Calculated properties

formula	space group	expt.	method	result
Th3P4-type La3Se4	-	electron–phonon coupling constant = 0.87 (by McMillan's formula, Tc and heat capacity), superconducting temperature = 8.6 K (D7_3)	r²SCAN	electron phonon coupling lambda 1.56; three lowest branches share of lambda 14 %; superconducting temperature 13 K; superconducting temperature anisotropic 13 K; superconducting temperature by McMillan's formula 12 K; superconducting temperature by Allen and Dynes formula 13 K
IrGe	Pnma	electron–phonon coupling constant = 0.78 (polycrystal, by McMillan's formula, McMillan formula from measured Tc and calorimetric Debye temperature), superconducting temperature = 4.7 K (B13, MnP type)	PBEsol with spin–orbit coupling	electron phonon coupling lambda 0.80; three lowest branches share of lambda 48 %; superconducting temperature 3.5 K; superconducting temperature anisotropic 3.9 K; superconducting temperature by McMillan's formula 3.9 K; superconducting temperature by Allen and Dynes formula 4.1 K
CaIrSi3	I4mm	electron–phonon coupling constant = 0.56 (noncentrosymmetric tetragonal, CeIrSi3 structure type, single crystal, by McMillan's formula, specific heat with McMillan inversion), superconducting temperature = 3.6 K (from the specific heat's onset, on a multiphase polycrystal)	r²SCAN	electron phonon coupling lambda 0.62; three lowest branches share of lambda 33 %; superconducting temperature 3.6 K; superconducting temperature anisotropic 3.9 K; superconducting temperature by McMillan's formula 4.1 K; superconducting temperature by Allen and Dynes formula 4.2 K
full-Heusler MgPd2Sb	-	electron–phonon coupling constant = 0.53 (polycrystal, by McMillan's formula, inverted McMillan formula)	r²SCAN	electron phonon coupling lambda 0.80; three lowest branches share of lambda 69 %; superconducting temperature 2.6 K; superconducting temperature anisotropic 2.9 K; superconducting temperature by McMillan's formula 2.8 K; superconducting temperature by Allen and Dynes formula 3.0 K
ScMnPt6	P4/mmm	-	PBEsol	electron phonon coupling lambda (carriers by spin, minority) 0.31; transport electron phonon coupling (carriers by spin, minority) 0.32
Zr4C3N	Pm-3m	-	r²SCAN	electron phonon coupling lambda 0.37; three lowest branches share of lambda 16 %; superconducting temperature 0.41 K; superconducting temperature anisotropic 0.40 K; superconducting temperature by McMillan's formula 0.49 K; superconducting temperature by Allen and Dynes formula 0.50 K
Sm2Pd2Pb	P4/mbm	-	r²SCAN	electron phonon coupling lambda 0.41; three lowest branches share of lambda 19 %; superconducting temperature without 4f moments 0.19 K; superconducting temperature anisotropic without 4f moments 0.22 K; superconducting temperature by McMillan's formula without 4f moments 0.22 K; superconducting temperature by Allen and Dynes formula without 4f moments 0.22 K
Mg2In	P-62m	superconducting temperature = 3.2 K	r²SCAN	electron phonon coupling lambda 0.41; three lowest branches share of lambda 35 %; superconducting temperature 0.21 K; superconducting temperature anisotropic 0.23 K; superconducting temperature by McMillan's formula 0.26 K; superconducting temperature by Allen and Dynes formula 0.27 K
TiRh4Zn2Al	P4/mmm	-	r²SCAN	electron phonon coupling lambda 0.10; three lowest branches share of lambda 24 %; superconducting temperature 0.00 K; superconducting temperature anisotropic 0.00 K; Sommerfeld coefficient with phonon enhancement 4.4 mJ/(K² mol of formula units); states of both spins at Fermi level 0.21 per eV per atom
NbO	Pm-3m	superconducting temperature = 1.25 K (NaCl structure)	r²SCAN	electron phonon coupling lambda 0.52; three lowest branches share of lambda 28 %; superconducting temperature 2.4 K; superconducting temperature anisotropic 3.2 K; superconducting temperature by McMillan's formula 2.6 K; superconducting temperature by Allen and Dynes formula 2.7 K
ScGe	I41/amd	-	r²SCAN	electron phonon coupling lambda 0.42; three lowest branches share of lambda 21 %; superconducting temperature 0.50 K; superconducting temperature anisotropic 0.77 K; superconducting temperature by McMillan's formula 0.58 K; superconducting temperature by Allen and Dynes formula 0.59 K
ScPdZn	Cmcm	-	r²SCAN	electron phonon coupling lambda 0.35; three lowest branches share of lambda 23 %; superconducting temperature 0.00 K; superconducting temperature anisotropic 0.15 K; Sommerfeld coefficient with phonon enhancement 4.9 mJ/(K² mol of formula units); states of both spins at Fermi level 0.51 per eV per atom
AlB2-type MgB2	P6/mmm	electron–phonon coupling constant = 0.89 (polycrystal, 87.7% dense, by McMillan's formula, McMillan formula with Tc = 39 K), superconducting temperature = 39 K (hexagonal)	r²SCAN	electron phonon coupling lambda 0.67; three lowest branches share of lambda 10 %; superconducting temperature 15 K; superconducting temperature anisotropic 39 K; superconducting temperature by McMillan's formula 16 K; superconducting temperature by Allen and Dynes formula 17 K
Fe5Al2	R-3m	-	PBEsol	electron phonon coupling lambda (carriers by spin, minority) 0.37; transport electron phonon coupling (carriers by spin, minority) 0.39
Cu7Ag	Pmmm	-	r²SCAN	electron phonon coupling lambda 0.13; three lowest branches share of lambda 20 %; superconducting temperature 0.00 K; superconducting temperature anisotropic 0.00 K; Sommerfeld coefficient with phonon enhancement 6.1 mJ/(K² mol of formula units); states of both spins at Fermi level 0.28 per eV per atom
η-TiNi3	-	-	r²SCAN	electron phonon coupling lambda 0.08; three lowest branches share of lambda 9 %; superconducting temperature 0.00 K; superconducting temperature anisotropic 0.00 K; Sommerfeld coefficient with phonon enhancement 1.8 mJ/(K² mol of formula units); states of both spins at Fermi level 0.18 per eV per atom
Hf2V3Ni	R-3m	-	r²SCAN	electron phonon coupling lambda 0.68; three lowest branches share of lambda 30 %; superconducting temperature 4.3 K; superconducting temperature anisotropic 4.8 K; superconducting temperature by McMillan's formula 4.8 K; superconducting temperature by Allen and Dynes formula 5.0 K
SrMgIn3	I-4m2	-	r²SCAN	electron phonon coupling lambda 0.30; three lowest branches share of lambda 47 %; superconducting temperature 0.00 K; superconducting temperature anisotropic 0.00 K; Sommerfeld coefficient with phonon enhancement 3.5 mJ/(K² mol of formula units); states of both spins at Fermi level 0.23 per eV per atom
Ba2PtCu	R3m	-	r²SCAN	electron phonon coupling lambda 0.35; three lowest branches share of lambda 41 %; superconducting temperature 0.00 K; superconducting temperature anisotropic 0.10 K; Sommerfeld coefficient with phonon enhancement 13 mJ/(K² mol of formula units); states of both spins at Fermi level 0.99 per eV per atom
CsCl-type CaHg	Pm-3m	superconducting temperature = 1.6 K (B2 (CsCl type))	PBEsol with spin–orbit coupling	electron phonon coupling lambda 0.40; three lowest branches share of lambda 77 %; superconducting temperature 0.14 K; superconducting temperature anisotropic 0.20 K; superconducting temperature by McMillan's formula 0.16 K; superconducting temperature by Allen and Dynes formula 0.16 K
FeB-type HfSi	-	-	r²SCAN	electron phonon coupling lambda 0.14; three lowest branches share of lambda 16 %; superconducting temperature 0.00 K; superconducting temperature anisotropic 0.00 K; Sommerfeld coefficient with phonon enhancement 0.98 mJ/(K² mol of formula units); states of both spins at Fermi level 0.18 per eV per atom
Nb2CP MAX phase	-	-	r²SCAN	electron phonon coupling lambda 0.46; three lowest branches share of lambda 25 %; superconducting temperature 1.4 K; superconducting temperature anisotropic 1.5 K; superconducting temperature by McMillan's formula 1.6 K; superconducting temperature by Allen and Dynes formula 1.6 K
Sc2AsTe	R-3m	-	r²SCAN	electron phonon coupling lambda 0.26; three lowest branches share of lambda 21 %; superconducting temperature 0.00 K; superconducting temperature anisotropic 0.00 K; Sommerfeld coefficient with phonon enhancement 5.7 mJ/(K² mol of formula units); states of both spins at Fermi level 0.48 per eV per atom
Cu3Ti-type Cu3Sn	-	Cu3Sn (phase not stated): superconducting temperature = 1.31 K	r²SCAN	electron phonon coupling lambda 0.28; three lowest branches share of lambda 28 %; superconducting temperature 0.00 K; superconducting temperature anisotropic 0.00 K; Sommerfeld coefficient with phonon enhancement 3.0 mJ/(K² mol of formula units); states of both spins at Fermi level 0.25 per eV per atom
YRhGa	Pnma	-	r²SCAN	electron phonon coupling lambda 0.58; three lowest branches share of lambda 29 %; superconducting temperature 1.6 K; superconducting temperature anisotropic 1.7 K; superconducting temperature by McMillan's formula 1.8 K; superconducting temperature by Allen and Dynes formula 1.9 K
Fe8Pt	I4/mmm	-	PBEsol	electron phonon coupling lambda (carriers by spin, minority) 0.49; transport electron phonon coupling (carriers by spin, minority) 0.45
Co5Ge	Cmmm	-	PBEsol	electron phonon coupling lambda (carriers by spin, minority) 0.67; transport electron phonon coupling (carriers by spin, minority) 0.69
ErNi4B	P6/mmm	-	r²SCAN	electron phonon coupling lambda 0.24; three lowest branches share of lambda 16 %; superconducting temperature without 4f moments 0.00 K; superconducting temperature anisotropic without 4f moments 0.00 K; Sommerfeld coefficient with phonon enhancement 6.3 mJ/(K² mol of formula units); states of both spins at Fermi level 0.36 per eV per atom
HfRuSb	F-43m	-	PBEsol with spin–orbit coupling	electron phonon coupling lambda 0.62; three lowest branches share of lambda 45 %; superconducting temperature 2.6 K; superconducting temperature anisotropic 2.6 K; superconducting temperature by McMillan's formula 2.9 K; superconducting temperature by Allen and Dynes formula 2.9 K
ScNi4Sn	F-43m	-	r²SCAN	electron phonon coupling lambda 0.38; three lowest branches share of lambda 42 %; superconducting temperature 0.18 K; superconducting temperature anisotropic 0.28 K; superconducting temperature by McMillan's formula 0.21 K; superconducting temperature by Allen and Dynes formula 0.21 K
FeRh4Si2	R-3m	-	PBEsol	electron phonon coupling lambda (carriers by spin, minority) 0.053; transport electron phonon coupling (carriers by spin, minority) 0.047
MgPdAu2	P4/mmm	-	PBEsol with spin–orbit coupling	electron phonon coupling lambda 0.13; three lowest branches share of lambda 49 %; superconducting temperature 0.00 K; superconducting temperature anisotropic 0.00 K; Sommerfeld coefficient with phonon enhancement 2.1 mJ/(K² mol of formula units); states of both spins at Fermi level 0.20 per eV per atom